DFT results

In8As3Sb5 in C222, #21
functional: SevenNet-l3i5 (machine-learned potential)
formation energy: 0.0 eV/atom

NICl6 in P-421m, #113
functional: rev-vdW-DF2
formation energy: 0.0 eV/atom

Co4Pt3 in I4/mmm, #139
functional: DFT (LDA)
remark: doubtful: it includes the strain energy of another functional's geometry
formation energy: 0.0 eV/atom

Cd2TeSO8 in P-4m2, #115
functional: DFT-r2SCAN
formation energy: -1.1 eV/atom

Bi3Sb2Se in Immm, #71
functional: DFT-r2SCAN
formation energy: 0.0 eV/atom

RhNi3Cu3Al in R3m, #160
functional: DFT (LDA)
remark: doubtful: it includes the strain energy of another functional's geometry
formation energy: -0.1 eV/atom

V3Mn4Si in R-3m, #166
functional: PET-OMat-S (machine-learned potential)
formation energy: -0.4 eV/atom

CdAl2HfO6 in P-6m2
functional: DFT-PBEsol
formation energy: -2.2 eV/atom

MgHg2Zn2Se5 in I-4m2, #119
functional: DFT-r2SCAN
formation energy: -0.7 eV/atom

NaPbRhH6 in F-43m
functional: DFT-r2SCAN
formation energy: -0.2 eV/atom

In4Al3As6Sb in R3m, #160
functional: DFT-PBEsol
formation energy: -0.2 eV/atom

BaLuLiTe3 in P21/m, #11
functional: WC
remark: doubtful: it includes the strain energy of another functional's geometry
formation energy: -1.5 eV/atom

Pt2CoNiAl4 in P4mm, #99
functional: PET-OMat-S (machine-learned potential)
formation energy: -0.8 eV/atom

Co8Fe4Si3Ge in Pm-3m, #221
functional: DFT-PBEsol
formation energy: -0.3 eV/atom

MgZn3S2Se2 in R3m, #160
functional: r²SCAN+rVV10
remark: doubtful: it includes the strain energy of another functional's geometry
formation energy: -1.0 eV/atom

MnRh5Ga6 in Immm, #71
functional: DFT-r2SCAN
formation energy: -0.6 eV/atom

MnCoF6 in R-3
functional: r²SCAN+rVV10
formation energy: -2.6 eV/atom

Ga2AlP3 in Cm, #8, Cm order with 39% unlike pairs
functional: DFT-r2SCAN
formation energy: -0.6 eV/atom

anatase-type tin dioxide in I41/amd, #141
functional: r²SCAN+rVV10
formation energy: -1.9 eV/atom
lab value: SnO2 (tetragonal, P42/mnm): formation enthalpy = -577.63 kJ/mol (298 K)

In2Ge3S3Te3 in R3m, #160
functional: r²SCAN+rVV10
formation energy: -0.3 eV/atom

Ta4AlSn in I422, #97
functional: MS1
formation energy: 0.1 eV/atom

K3WO4F in P-43m, #215
functional: DFT-HSE06
formation energy: -2.3 eV/atom

Sc5AgSeS7 in R3m
functional: DFT-r2SCAN
formation energy: -1.9 eV/atom

NbFe2B4 in Immm
functional: SevenNet-0 (machine-learned potential)
formation energy: -0.5 eV/atom

ScSb (scandium antimonide) in P63/mmc, #194
functional: DFT-HSE06
formation energy: -1.1 eV/atom
lab value: ScSb (Fm-3m): formation enthalpy = -224 kJ/mol (298 K, direct synthesis calorimetry)

SnPt4S3Se7 in P3m1
functional: DFT (LDA)
remark: doubtful: it includes the strain energy of another functional's geometry
formation energy: -0.4 eV/atom

IrRhIn4 in P4/mmm
functional: DFT-PBEsol
formation energy: -0.2 eV/atom

TiNbNi2Al4 in Pmm2, #25
functional: DFT-HSE06
formation energy: -0.4 eV/atom

CaFeCoC2 in I-4m2, #119
functional: RPA@r²SCAN
formation energy: 0.0 eV/atom

Pb2ZnSnTe4 in P2/m, #10
functional: N12
formation energy: -0.2 eV/atom

Ti3Ir2NiGa2Al in Amm2, #38
functional: SevenNet-0 (machine-learned potential)
formation energy: -0.8 eV/atom

KHf2PbO6 in C2/c, #15
functional: DFT (LDA)
remark: doubtful: it includes the strain energy of another functional's geometry
formation energy: -2.8 eV/atom